First-principles data

[r2SCAN+rVV10+SOC] monoclinic Ge4H8N2S2 in C2/c, monoclinic: volume = 14.2 Å³ per atom
[HSE06 hybrid DFT] spinel Ga2ZnO4 in Fd-3m, cubic, +1% equibiaxial strain in (001): volume = 10.5 Å³ per atom
[r2SCAN meta-GGA] hexagonal Ni5Si in P-62m, hexagonal: volume = 10.4 Å³ per atom
[vdW-DF3-opt1] tetragonal AuCuLaGe2 in I-4m2, tetragonal: volume = 19.2 Å³ per atom
[HSE06+D3] triclinic AlBrI2 in P-1, triclinic: volume = 42.9 Å³ per atom
[PET-OMat-S+D3(BJ) (machine-learned potential)] rhombohedral Zn4MgSeTe4 in R3m, rhombohedral: volume = 28.0 Å³ per atom
[PET-OMat-S+D3(BJ) (machine-learned potential)] C18H10Br2N2O4 in P21/c: volume = 10.5 Å³ per atom; vs measured: volume 11.17 Å³/atom (298 K, diffraction)
[HSE06 hybrid DFT] triclinic SrSbVO5 in P-1, triclinic, -3% equibiaxial strain in (100): volume = 15.5 Å³ per atom
[GGA-PBEsol] monoclinic SnFe in C2/m, monoclinic, AFM, alternating (010) planes: volume = 16.8 Å³ per atom; vs measured: SnFe (P6/mmm): volume 18.15 Å³/atom (diffraction)
[OFR2] hexagonal GaW3C2 in P63/mmc, hexagonal: volume = 12.3 Å³ per atom
[PET-OMat-S (machine-learned potential)] delta′-NbN, under uniaxial strain of -1.5% in the [11-20] direction: volume = 10.9 Å³ per atom; vs measured: unstrained NbN (P63/mmc): volume 10.55 Å³/atom (diffraction)
[GGA-PBEsol] rhombohedral Sn2CdMgO6 in R3, rhombohedral: volume = 12.1 Å³ per atom
[HSE06 hybrid DFT] hexagonal GdRbS2 in P63/mmc, hexagonal: volume = 28.0 Å³ per atom; vs measured: GdRbS2 (R-3m): volume 27.92 Å³/atom (293 K, diffraction)
[EAM (force field)] orthorhombic PtNiMo5Ti in Pmm2, orthorhombic: volume = 15.8 Å³ per atom
[GGA-PBEsol] AuNiF6 in P3: volume = 13.0 Å³ per atom
[r2SCAN meta-GGA] wurtzite ZnO, +2.4% equibiaxial strain in (10-10): volume = 12.1 Å³ per atom; vs measured: unstrained ZnO (P63mc): volume 11.90 Å³/atom (298 K, diffraction)
[r2SCAN meta-GGA] tetragonal FeNi3 in I4/mmm, tetragonal: volume = 10.8 Å³ per atom; vs measured: FeNi3 (Pm-3m): volume 11.14 Å³/atom (diffraction)
[r2SCAN meta-GGA] trigonal CuCa2PbSi2O8 in P-3m1, trigonal: volume = 12.1 Å³ per atom
[rVV10] monoclinic GeF4 in C2/c, monoclinic, +1% equibiaxial strain in (010): volume = 14.5 Å³ per atom; vs measured: unstrained GeF4 (I-43m): volume 16.50 Å³/atom (diffraction)
[GGA-PBEsol] orthorhombic Ni3RuGe2Si2 in Amm2, orthorhombic, under uniaxial strain of +1% in the [010] direction: volume = 12.5 Å³ per atom
[Stillinger-Weber (force field)] monoclinic ordered Cd0.5Hg0.5S in Cm, monoclinic: volume = 25.0 Å³ per atom
[r2SCAN meta-GGA] cubic PbLi2Si in F-43m, cubic: volume = 20.4 Å³ per atom
[DFT-LDA] cubic AuMgSb in F-43m, cubic, +2% equibiaxial strain in (001): volume = 22.0 Å³ per atom
[r2SCAN+rVV10] CuAu-ordered GaP0.5As0.5, -1% equibiaxial strain in (001): volume = 21.1 Å³ per atom
[GGA-PBEsol] MnCo2Ni5 in Cmmm: volume = 10.6 Å³ per atom
[HSE06 hybrid DFT] Cu3VSe2Te2 in I-4m2: volume = 24.6 Å³ per atom
[GGA-PBEsol] triclinic Ga2Zn3CdAg2S8 in P1, triclinic, under 2 GPa: volume = 20.2 Å³ per atom
[rVV10] monoclinic C8H8N2O2 in C2/c, monoclinic, under 4.5 GPa: volume = 7.7 Å³ per atom; vs measured: C8H8N2O2 (C2/c) at ambient pressure: volume 9.38 Å³/atom (133 K, diffraction)
[PET-OMAD-S (machine-learned potential)] monoclinic Li2GeSe3 in Cc, monoclinic: volume = 23.2 Å³ per atom
[HSE06 hybrid DFT] tetragonal GaPd5Zr in P4/mmm, tetragonal, under uniaxial strain of -1% in the [001] direction: volume = 16.0 Å³ per atom
[r2SCAN meta-GGA] tetragonal Sn3GeSi2 in I-4m2, tetragonal: volume = 27.7 Å³ per atom
[r2SCAN meta-GGA] monoclinic BiScSe3 in P21/m, monoclinic: volume = 28.3 Å³ per atom